Crystal & Symmetry & System & Theory & Volume [Å³ per atom] & experimental value \\
\hline
orthorhombic In$_2$MnO$_5$ & Cmc2$_1$ & - & PBE+U & 13.5 & - \\
2H-CuGaO2 & P63/mmc & - & DFT-PBE & 11.4 & CuGaO2 (R-3m): volume = 11.32 Å³/atom (diffraction) \\
hexagonal HgSiN$_2$ & P$\bar{6}$m2 & - & PBE+D3(BJ) & 14.6 & - \\
Pb2GeSn & Pmm2 & - & DFT-PBEsol & 34.9 & - \\
CdCl2-type NiCl$_2$ & R$\bar{3}$m & - & DFT (LDA) & 17.1 & volume = 20.31 Å³/atom (diffraction) \\
orthorhombic La$_2$Al$_3$Sn & Pmm2 & - & DFT-PBEsol & 25.2 & - \\
A15 Ta3Au & Pm-3n & -0.75% biaxial strain in the (001) plane & DFT-PBEsol & 17.2 & unstrained Ta3Au (Pm-3n): volume = 17.78 Å³/atom (diffraction) \\
8H-ZnS & - & ε$_{biax}$ = +1.2% in the (0001) plane & Stillinger-Weber (force field) & 20.0 & unstrained ZnS (8-layer polytype, P63mc): volume = 19.71 Å³/atom (diffraction) \\
tetragonal LaHfN$_2$ & P4/mmm & - & DFT-PBEsol & 14.6 & - \\
trigonal Al2GaInN4 & P3m1, No. 156 & - & DFT-PBE & 12.2 & - \\
wurtzite ZnSe & P6$_3$mc & - & DFT-PBE & 23.6 & volume = 22.39 Å³/atom (diffraction) \\
monoclinic Hf$_2$NbVN$_4$ & C2/m & -0.8% uniaxial deformation along [010] & SevenNet-l3i5 (machine-learned potential) & 10.8 & - \\